First-principles data

formula; space group; system; functional; result; experiment
BaMgAu; P4/nmm; -; r2SCAN meta-GGA; volume 30.6 Å^3/atom; -
rhombohedral Mg2Cd2ZnTe5; R3m; +3.38% shear deformation between [0001] and [1-100]; HSE12; computed band gap Eg 2.30 eV; -
monoclinic strontium disulfide; C2/c; -; mBJ; computed minimum direct band gap 2.372 eV; -
monoclinic FrCs2K3Br6; C2/m; -; r²SCAN+rVV10; electron effective mass m* 0.37 m_0; -
tetragonal Ni2As; P4/nmm; -; PBEsol+DMFT; "max. long-lived d moment (PM state) 0.088 μB; maximum equal-time d-shell moment 1.005 μB; quasi-particle mass in units of the bare band mass 1.378"; -
trigonal Ba2SrAs2; P-3m1; -; PBEsol+D3(BJ); electron effective mass m* 0.36 m_0; -
trigonal Co2Ga2Ge; P-3m1; -; r2SCAN meta-GGA; ρλ along the c-axis 15.43 10⁻¹⁶ Ω m²; -
monoclinic Ag2CuAl; P2/m; -; HSE06 hybrid DFT; "N(E) within ~0.2 eV of EF 0.248 states/eV per atom; mean Fermi velocity ⟨vF⟩ 10.29 10⁵ m/s"; -
tetragonal RuPt2Li; P4/mmm; -; r2SCAN meta-GGA; ρ(300 K) 14.8 uOhm cm; -
tetragonal CsBaSb; P4/nmm; -; DFT (PBEsol); electron effective mass m* 0.26 m_0; -
stannite Cu2HgGeS4; I-42m; -0.5% biaxial strain in the (110) plane; r2SCAN meta-GGA; "a-axis lattice constant 5.504 angstrom; lattice parameter c 10.44 angstrom; ρ 5.548 g/cm^3; average nearest-neighbor distance 2.300 angstrom; d_min(Hg–first shell) 2.562 angstrom; longest Hg–X distance (X = first-shell neighbor) 2.565 angstrom"; "unstrained Cu2HgGeS4 (I-42m): a = 5.487, c = 10.542 Å (diffraction); unstrained Cu2HgGeS4 (tetragonal, low-temperature modification, I-42m): density = 5.5339 g/cm³ (X-ray density)"
rhombohedral ordered AlP0.75As0.25; R3m; at a pressure of 2 GPa; r2SCAN meta-GGA; (V − V0)/V0 -2.168 %; -